{"compound": "orthorhombic TiV2Ir5", "space_group": "Pbam", "method": "DFT-r2SCAN", "net spin moment [μ_B/atom]": 0.11}
{"compound": "cubic Fe2MnGe", "space_group": "F-43m", "method": "DFT-r2SCAN", "net spin moment [μ_B/atom]": 2.13, "experimental value": "Fe2MnGe (hexagonal DO19, P63/mmc): saturation moment per atom 1.212 μB (5 K, vibrating sample magnetometry)"}
{"compound": "hexagonal Co6ZnP4", "space_group": "P-6m2", "method": "DFT-r2SCAN", "net spin moment [μ_B/atom]": 0.18}
{"compound": "SrCuCrSe3", "space_group": "P21/m", "method": "DFT-r2SCAN", "net spin moment [μ_B/atom]": 0.00}
{"compound": "monoclinic ZrTiMn4", "space_group": "C2/m", "method": "DFT-r2SCAN", "net spin moment [μ_B/atom]": 0.00}
{"compound": "monoclinic RbNiPaTe3", "space_group": "P21/m", "method": "r2SCAN+rVV10", "net spin moment [μ_B/atom]": 0.01}
{"compound": "CoIr7", "space_group": "Fm-3m", "method": "DFT-r2SCAN", "net spin moment [μ_B/atom]": 0.42}
{"compound": "monoclinic CaMnGe2", "space_group": "P21/m", "method": "DFT-r2SCAN", "net spin moment [μ_B/atom]": 0.00}
{"compound": "orthorhombic V3Mo2Mn", "space_group": "Cmmm", "method": "DFT-r2SCAN", "net spin moment [μ_B/atom]": 0.00}
{"compound": "Y2MgCo9", "space_group": "R3m", "method": "DFT-r2SCAN", "net spin moment [μ_B/atom]": 1.14}
{"compound": "rhombohedral Ba2NiTe3O12", "space_group": "R-3m", "method": "r2SCAN+U", "net spin moment [μ_B/atom]": 0.00}
{"compound": "monoclinic Fe2NbSe3", "space_group": "P21/m", "method": "r2SCAN+rVV10", "net spin moment [μ_B/atom]": 0.81}